DFT results

LDA gives Cs2FeSe2O6 (R-3m, rhombohedral) a net magnetic moment of 0.4 μB per atom.

LDA gives Ca3FeN3 (Cmcm, orthorhombic) a net magnetic moment of 0.3 μB per atom.

PBEsol gives HfV3O6 (R-3) (on the lattice of HfNb3O6) a net magnetic moment of 0.6 μB per atom.

PBEsol gives Mn2FeSn3 (Cmmm, orthorhombic) a net magnetic moment of 1.0 μB per atom.

r²SCAN+rVV10 predicts that Zn5MnPt6 (Immm, orthorhombic) (remark: not the ground state) has a net magnetic moment of 0.4 μB per atom.

TASK gives Ba3SrRh2O9 (P-3m1) (at 6 GPa) a net magnetic moment of 0.3 μB per atom.

LDA predicts that Fe2PtNi9 (P4/mmm, tetragonal) has a net magnetic moment of 0.9 μB per atom.

HSE06 gives Fe5Zn (Cmmm, orthorhombic) a net magnetic moment of 2.4 μB per atom.

rMS-RPBEl gives VReFe4 (F-43m) (remark: doubtful) a net magnetic moment of 1.0 μB per atom.

r²SCAN predicts that Fe5Pt4Ni (Pmmm, orthorhombic) (+2.4% (001) biaxial strain) has a net magnetic moment of 1.8 μB per atom.

LDA predicts that L12 PtNi3 (-1% (111) biaxial strain) (remark: doubtful) has a net magnetic moment of 0.5 μB per atom. As measured, unstrained PtNi3 (Cu3Au type, Pm-3m) has a saturation moment per atom of 0.415 μB (0 K, ordered state).

PBEsol predicts that MnPd11 (Immm, orthorhombic) (alternating spin-up and spin-down (110) planes) has a net magnetic moment of 0.0 μB per atom.

PBEsol predicts that Ta7Co (I4/mmm, tetragonal) has a net magnetic moment of 0.0 μB per atom.

PBEsol gives UNiP2 (P4/nmm, tetragonal) a net magnetic moment of 0.3 μB per atom.

PBEsol gives EuCa6 (R-3) a net magnetic moment of 1.1 μB per atom.

r²SCAN predicts that rock salt plutonium antimonide (+1.5% (001) biaxial strain) has a net magnetic moment of 2.5 μB per atom. Experiment gives unstrained PuSb (Fm-3m) a saturation moment per atom of 0.34 μB (single crystal, 5 K, SQUID magnetization).

r²SCAN predicts that FeCo2Pt5 (Amm2) has a net magnetic moment of 1.2 μB per atom.

r²SCAN gives PuSi (plutonium monosilicide) (F-43m, cubic) (remark: not the ground state) a net magnetic moment of 2.5 μB per atom. When PuSi (Pnma) is measured, the saturation moment per atom is 0.165 μB (saturation magnetisation).

optB88-vdW+U+SOC predicts that PbMn2F6 (P-31m, trigonal) (alternating spin-up and spin-down (0001) planes) has a net magnetic moment of 0.0 μB per atom.

r²SCAN predicts that MnCo5Ga2 (I4/mmm) has a net magnetic moment of 1.3 μB per atom.

TASK gives RbCrVCl6 (P-31c, trigonal) a net magnetic moment of 0.7 μB per atom.

PBEsol predicts that RuAlCo (Pmm2) (remark: not the ground state) has a net magnetic moment of 0.2 μB per atom.

r²SCAN gives CeMnCuGe2 (I-4m2, tetragonal) (remark: doubtful: the cell isn't fully relaxed) a net magnetic moment of 0.9 μB per atom.

LDA gives LiCu2F4 (Fd-3m, cubic) (cell parameters taken from LiAg2F4) a net magnetic moment of 0.1 μB per atom.